First-principles data

Calculations on a (0001) film of Sc6Sn2O (about 10 Å thick (on the ordered crystal's own axes), with Al for the outermost Sc) with HSE06 yield a density of states within about 0.2 eV of the Fermi energy of 0.626 states/eV per atom. Calculations on intermetallic PdAg₂ (space group Pnma, No. 62) with r²SCAN+D3(BJ) yield a density of states within about 0.4 eV of the Fermi energy of 0.325 states/eV per atom. With MACE-MPA-0 (machine-learned potential), we obtain for neutral antisite silver on the aluminum sublattice in intermetallic Ag₆Al (space group R3̄, No. 148) (28-atom cell, Al-rich) an E_form of 0.31 eV. With LDA, we obtain for intermetallic Y₂ScAu(010) surface (space group Imm2, No. 44) (10.2 Å film) a vacuum work function of 3.48 eV. Calculations on Hf2CuGa (space group Fm-3m) with r²SCAN-L yield a formation energy from the elements of -0.27 eV per atom. Calculations on neutral antisite iridium on the manganese sublattice in Mg₂MnIr₅B₂ (magnesium manganese iridium boride) (space group P4/mbm, No. 127) (40-atom cell, from the pure elements) with r2SCAN (remark: not the ground state; doubtful: it includes the strain energy of another functional's geometry) yield an E_form of 1.90 eV. With r2SCAN, we obtain for intermetallic Zr₃Ir₂RhGa₃(101̄0) surface (space group P6̄2m, No. 189) (6.2 Å film) a ⟨dNN⟩ of 2.606 Å, a slab thickness between the outermost nuclei of 4.551 Å and a shortest interatomic distance of 2.515 Å. Calculations on CuZnTe2 (space group P3m1) with r2SCAN yield a calculated band gap Eg of 0.00 eV. Calculations on Ba₂AuP (barium gold phosphide) (space group R3m, No. 160) with HISS+SOC yield a calculated band gap Eg of 1.35 eV. With PBEsol, we obtain for neutral antisite lithium on the cadmium sublattice in Li₄CdP₂ (lithium cadmium phosphide) (space group R3̄m, No. 166) (28-atom cell, from the pure elements) an E_form of 0.23 eV. With PBEsol, we obtain for cubic BAs (space group F-43m) a cell parameter a of 4.778 Å, a density ρ of 5.221 g/cm3, a ⟨dNN⟩ of 2.069 Å and a mean bond length at the As site for 4-fold coordination of 2.069 Å. In experiments on it, a = 4.78 Å (powder X-ray diffraction) and the density is 5.22 g/cm³ (zincblende, 300 K). With r2SCAN, we obtain for intermetallic BaAg₆In₆ (space group C2/m, No. 12) a cell parameter a of 11.47 Å, a cell parameter along the b axis of 9.985 Å and a unit-cell parameter c of 5.801 Å. Calculations on a neutral gallium vacancy defect (8-fold site) in intermetallic BaIn₄Ga₃ (space group P4/mmm, No. 123) (32-atom cell, from the pure elements) with r²SCAN+D4+SOC (remark: doubtful: it includes the strain energy of another functional's geometry) yield an E_form of 0.20 eV. With r2SCAN, we obtain for the (001) surface plane of La₂GaTe (lanthanum gallium telluride) (space group Cmcm, No. 63) (17.4 Å film) a γ_surf of 0.86 J/m^2. With MS-B86bl, we obtain for ordered Ta₀.₇₅Nb₀.₂₅W (space group Pmmm, No. 47) a density of states within about 0.4 eV of the Fermi energy of 0.740 states/eV per atom. Calculations on W3SiO8 (space group Immm) with SOGGA yield a density of states within about 0.4 eV of the Fermi energy of 0.293 states/eV per atom.